Computed values

When MnO6PtS in P-31c, no. 163 is calculated with r²SCAN+U, the E_f is -1.15 eV per atom.
We ran r²SCAN+rVV10 on AgCuGeHgSe4 in I-4, no. 82 and found that its E_f is -0.25 eV per atom.
We ran r2SCAN on Pt7InGe2 in I4/mmm and found that its E_f is -0.44 eV per atom.
We ran r²SCAN+U on ordered Hf0.5Ti0.5O2 in P2/c, no. 13 and found that its E_f is -3.58 eV per atom. Experiment gives HfTiO4 (orthorhombic alpha-PbO2 type, disordered, Pbcn) a formation enthalpy of -2034 kJ/mol, or -3.513 eV/atom (powder, 298 K, oxide-melt solution calorimetry with tabulated oxide enthalpies).
When Mg3WO6 in R-3 is calculated with r²SCAN+U, the E_f is -2.75 eV per atom.
We ran r2SCAN on PbFCl-type lanthanum fluoride selenide in P4/nmm, no. 129 and found that its E_f is -3.34 eV per atom.
When Ge2I6Pb in P-31m, no. 162 is calculated with HSE06+D3, the E_f is -0.43 eV per atom.
We ran r2SCAN on CuGaI4 in I-4 and found that its E_f is -0.48 eV per atom.
We ran r2SCAN on B2DyFe5 in Immm, no. 71 and found that its E_f is -0.23 eV per atom.
When N7Sr5W2 in P-1, no. 2 is calculated with r2SCAN, the E_f is -1.16 eV per atom.
We ran r²SCAN+rVV10 on AsAuS in P21, no. 4 and found that its E_f is 0.05 eV per atom.
When In3Se4 in P-43m, no. 215 is calculated with r²SCAN+rVV10, the E_f is -0.57 eV per atom.
We ran r²SCAN+rVV10 on NaCl-type cadmium telluride and found that its E_f is -0.40 eV per atom. In the lab, CdTe (F-43m) shows a formation enthalpy of -24.3 kcal/mol (298 K).
We ran r2SCAN on HoPt in Cmcm, no. 63 and found that its E_f is -1.41 eV per atom. Measurements on HoPt (Pnma) find a formation enthalpy of -243.5 kJ/mol (298 K, high temperature calorimetry).
When CuNd3Si3 in Imm2, no. 44 is calculated with PBEsol, the E_f is -0.72 eV per atom.
We ran HSE06+D3 on Bi2OTe2 in P4/nmm, no. 129 and found that its E_f is -0.47 eV per atom.